1. HfSnS2Se2 (space group Pm): rVV10 isotropic shear modulus μ (Hill approximation) 14.99 GPa, E_VRH 38.66 GPa, Poisson's ratio from the Hill-averaged bulk and shear moduli 0.289
2. Pd5Co (space group P4/mmm), fixed Rh5Co cell: DFT-PBEsol near-Fermi-level density of states (DOS, window half-width ≈ 0.4 eV) 1.323 states/eV per atom, largest normal-mode wavenumber at the simulation cell's Brillouin-zone center 291.4 cm-1, largest on-site spin moment 1.992 μ_B
3. ordered TiPtGe0.25Si0.75 (space group I-42m): PET-OMAD-S (machine-learned potential) (remark: without LO-TO splitting) maximum zone-center phonon frequency (no LO-TO splitting) 368 cm-1
4. Cs2MgPbTe4 (space group I-42m): LDA+SOC average volume per atom 36 Å3/atom
5. zirconium disulfide (ZrS2) (space group Pbca): GLLB-SC calculated E_gap 2.2 eV [experimental value: ZrS2 (1T, P-3m1): band gap 1.7 eV]
6. niobium monohydride (NbH) (space group Cccm): PBEsol+DMFT largest local d moment surviving at long times in the paramagnet 0.000 μ_B, largest instantaneous d-shell magnetic moment 1.700 μ_B, mass enhancement factor 1.096
7. InScGe2O7 (space group C2), fixed YScGe2O7 cell: DFT-PBEsol (remark: without LO-TO splitting) maximum zone-center phonon frequency (no LO-TO splitting) 941 cm-1
8. ordered Zr1.5Ti1.5C2 (space group C2), fixed Zr3Mo3C4 cell: DFT (r2SCAN) electron-phonon coupling strength λ 0.510, 300 K electron mean free path 2.704 nm
9. AlBN2 (space group Pmc21): DFT (r2SCAN) (remark: without LO-TO splitting) maximum zone-center phonon frequency (no LO-TO splitting) 1014 cm-1
10. ZrTiN2O (space group C2/m): DFT-PBEsol formation energy -2.1 eV atom⁻¹
11. Sb2Ga2PAs3 (space group Pmm2): hybrid DFT (HSE06) wavenumber of the lowest-lying optical phonon at the Brillouin zone centre (negative if imaginary) -92.66 cm-1
12. Ga2Al4PNAs4 (space group Cm): LAK electron effective mass m* 0.17 m_0
13. Cu2GaAlTe2Se2 (space group C2): MACE-MPA-0 (machine-learned potential) isotropic shear modulus μ (Hill approximation) 22.73 GPa, E_VRH 59.39 GPa, Poisson's ratio from the Hill-averaged bulk and shear moduli 0.306, polycrystalline longitudinal sound velocity 3.949 km s⁻¹, polycrystalline transverse sound velocity 2.087 km s⁻¹, Debye temperature from elastic constants 236.5 K
14. Nb2VMoC4 (space group R3m): DFT (r2SCAN) average volume per atom 10 Å3/atom
15. KRbTiF4Cl2 (space group Cm): PBE0 K_0 15 GPa
16. ZrWS4 (space group P-6m2): HSE06+D3(BJ) average volume per atom 19 Å3/atom
17. ZrSnSe4 (space group C2/m), fixed ZrTiSe4 cell: DFT (r2SCAN) near-Fermi-level density of states (DOS, window half-width ≈ 0.2 eV) 0.159 states/eV per atom
18. Ta3NbS8 (space group R-3m): rVV10 c33 53.12 GPa, c44 5.52 GPa, Poisson's ratio from the Hill-averaged bulk and shear moduli 0.295
19. cassiterite (tin dioxide), +1.5% shear deformation between [001] and [110]: rigid-ion Morse (force field) elastic strain energy 1.054 meV per atom, shear stress σ_s 1.881 GPa
20. CaHgBr2 (space group R-3m): DFT-PBEsol wavenumber of the lowest-lying optical phonon at the Brillouin zone centre (negative if imaginary) 15.93 cm-1, average high-frequency dielectric constant 3.602, direction-averaged n(0) 1.898, double refraction (n_e − n_o) -0.051
21. CsIrS2 (space group P63/mmc): WC calculated E_gap 1.1 eV
22. In5GaSe3S3 (space group P3m1): r²SCAN+D3(BJ) wavenumber of the lowest-lying optical phonon at the Brillouin zone centre (negative if imaginary) 15.54 cm-1
23. Mg3BN3 (space group P4/mmm), -1% uniaxial strain along [001]: hybrid DFT (HSE06) calculated E_gap 1.2 eV
24. RhGeO4 (space group Cmmm), +1% axial strain in the [010] direction: DFT (r2SCAN) near-Fermi-level density of states (DOS, window half-width ≈ 0.2 eV) 0.492 states/eV per atom, elastic strain energy 1.710 meV per atom, axial stress under uniaxial loading (tensile positive) 5.242 GPa
25. KNa2Au3SbP (space group R3m): DFT (LDA) c44 18.90 GPa, Poisson's ratio from the Hill-averaged bulk and shear moduli 0.309, polycrystalline longitudinal sound velocity 2.838 km s⁻¹, polycrystalline transverse sound velocity 1.492 km s⁻¹, Debye temperature from elastic constants 174.7 K
26. WAu5 (space group P2/m): r²SCAN+D3(BJ) (remark: doubtful: the cells may be in different spin or electronic states, so their differences needn't come from the stated change) average volume per atom 17 Å3/atom
27. Ga6N5As (space group P31m): N12 formation energy -0.3 eV atom⁻¹
28. CsNdS2 (space group P63/mmc), -3% biaxial strain in the (0001) plane: PBEsol+U average volume per atom 29 Å3/atom
29. CaInGe (space group P3m1): DFT-PBEsol average volume per atom 25 Å3/atom
30. 4H-tin disulfide (space group P63mc): r²SCAN+D3(BJ) average volume per atom 23 Å3/atom
31. SrCaBiBr (space group R3m): PET-MAD-S 1.6+D3(BJ) (machine-learned potential) K_0 25 GPa
32. RbMgP (space group P4/nmm): TASK m_h* (harmonic average over directions) 0.865 m_0